DFT results

| formula | symmetry | system | method | remark | result | experiment |
|---|---|---|---|---|---|---|
| Mg3Ag2S4 | P-43m | - | PET-OMat-S (machine-learned potential) | - | volume 22.7 Å³/atom | - |
| 2H-Ge | - | at 1.5 GPa | optB88-vdW | - | volume 23.8 Å³/atom | Ge (Fd-3m) at ambient pressure: volume 22.63 Å³/atom (diffraction) |
| rhombohedral ScInN2 (scandium indium nitride) | R-3m | - | PBEsol | - | formation energy -0.91 eV/atom | - |
| tetragonal Sr2TiSnO6 (strontium titanium tin oxide) | P4/mmm | - | PBE | doubtful: it includes the strain energy of another functional's geometry | formation energy -2.57 eV/atom | - |
| hexagonal HfSTe | P-6m2 | - | PBE+D3(BJ) | - | density 7.639 g/cm³; mean distance to the nearest neighbour 2.724 Å; lattice constant a 3.612 Å; lattice constant c 13.02 Å; mean distance from the Hf site to its 6 nearest neighbours 2.724 Å | - |
| trigonal Si2GeSn | P3m1 | -1.5% uniaxial strain along [1-100] | r2SCAN | - | calculated band gap 0.00 eV | - |
| tetragonal Li2FeNiO4 (lithium iron nickel oxide) | I-4m2 | +0.8% biaxial strain in the (110) plane | vdW-DF-cx | - | density of states within about 0.2 eV of the Fermi level 0.602 states/eV per atom; spin polarisation near the Fermi level -47.42 %; largest spin moment on one atom 2.823 μB | - |
| trigonal HfNbCN | P3m1 | - | PBE | - | volume 11.5 Å³/atom | - |
| tetragonal Mo5B2Si | I4/mcm | at 7.5 GPa | LDA | - | density of states within about 0.4 eV of the Fermi level 0.614 states/eV per atom | - |
| HfZrS4 (hafnium zirconium sulfide) | - | 2D sheet, -3% biaxial strain in its plane | PW91 | - | electron affinity 5.41 eV | - |
| Pd3Au2NiSn2 | Pmm2 | - | SevenNet-0 (machine-learned potential) | without LO-TO splitting | highest zone-center phonon 162 cm-1 | - |
| monoclinic Au2BiAsO8 | C2 | +2% uniaxial strain along [100] | HSE06@PBE | - | calculated band gap 2.44 eV | - |
| cubic TiW2Al intermetallic | Fm-3m | - | MACE-MPA-0 (machine-learned potential) | without LO-TO splitting | highest zone-center phonon 330 cm-1 | - |
| TiSi2C3 | P63mc | - | PBE | - | lowest optical phonon at the zone centre (negative if imaginary) 58.42 cm⁻¹ | - |
| M'-YTaO4 | - | -2.25% biaxial strain in the (001) plane, other dimensions held | PBEsol | - | hole mass (harmonic mean over directions) 1.820 m_e; mean in-plane stress, positive in tension -9.094 GPa | - |
| ScRu3Fe3P4 | P-6m2 | - | PBE | - | volume 12.8 Å³/atom | - |